Calculated properties

We ran PET-OMat-S (machine-learned potential) on cubic intermetallic CrIr₃ (Pm3̄m) and found that its bulk modulus B is 311 GPa. When PbNi2Br6 (P-31m) is calculated with LDA, the bulk modulus B is 29 GPa. We ran PBEsol on rhombohedral Be₂STe₃Zn₂ (R3m) and found that its bulk modulus B is 60 GPa. When hexagonal intermetallic IrPb (P6₃/mmc) is calculated with PBEsol, the bulk modulus B is 148 GPa. We ran PBEsol on tetragonal magnesium copper aluminum sulfide Mg₂CuAlS₄ (I4̄2m) (fixed Mg₂CuAlSe₄ cell) and found that its bulk modulus B is 32 GPa. When LaGaO3 (Imma) is calculated with PBEsol, the bulk modulus B is 179 GPa. When LaGaO3 (Pnma) is measured, the bulk modulus is 165 GPa (second-order Birch-Murnaghan fit to published V-P data). When trigonal IO₆ScSn (P312) is calculated with MACE-MPA-0 (machine-learned potential), the bulk modulus B is 146 GPa. We ran PBEsol on tetragonal CGeLaSiW₂ (P4mm) and found that its bulk modulus B is 185 GPa. When Pd2Au3In2 (C2/m) is calculated with r2SCAN, the bulk modulus B is 134 GPa. We ran LDA+SOC on tetragonal cesium potassium calcium antimonide CsKCa₂Sb₂ (P4mm) and found that its bulk modulus B is 22 GPa. When rhombohedral intermetallic HfZn₃Ga₃ (R3̄m) is calculated with HSE06, the bulk modulus B is 81 GPa. We ran r2SCAN on hexagonal tin selenide Sn₂Se (P6₃/mmc) and found that its bulk modulus B is 49 GPa. When NiNa2Mn2O6 (R3) is calculated with PET-OMat-S+D3(BJ) (machine-learned potential), the bulk modulus B is 98 GPa. We ran PET-OMat-S (machine-learned potential) on tetragonal manganese ruthenium silicide MnRu₅Si₄ (P4/mmm) (remark: not the ground state) and found that its bulk modulus B is 224 GPa. We ran r2SCAN on tetragonal yttrium rhodium gallium germanide YRh₂GaGe (P4/nmm) (fixed YRh₂GaSi cell) and found that its bulk modulus B is 173 GPa. We ran MACE-MPA-0 (machine-learned potential) on tetragonal Ge₂Se₈SiSn (P4̄) and found that its bulk modulus B is 16 GPa. We ran PET-OMat-S (machine-learned potential) on ZrCo2Al (Fm-3m) (on the lattice of ZrCo2Ga) and found that its bulk modulus B is 155 GPa. When natrochalcite-type Cu₂H₃O₁₀RbS₂ is calculated with SevenNet-0 (machine-learned potential) (remark: not the ground state), the bulk modulus B is 29 GPa. We ran PET-OMat-S (machine-learned potential) on WCrPt6 (Pmm2) and found that its bulk modulus B is 248 GPa. We ran PET-OMat-S (machine-learned potential) on monoclinic Pb₅S₂Te₄Zn (Cm) and found that its bulk modulus B is 20 GPa. We ran PBEsol on tetragonal BaGeLi₂O₄ (I4̄2m) and found that its bulk modulus B is 84 GPa. We ran PET-OMat-S (machine-learned potential) on tetragonal zirconium titanium palladium silicide ZrTiPd₂Si₂ (I4̄) and found that its bulk modulus B is 122 GPa. We ran PET-OMat-S (machine-learned potential) on Ti4CrMoNi2 (P4/mmm) and found that its bulk modulus B is 151 GPa. When tetragonal NO₅V (P4/nmm) is calculated with SevenNet-0+D3(BJ) (machine-learned potential), the bulk modulus B is 82 GPa.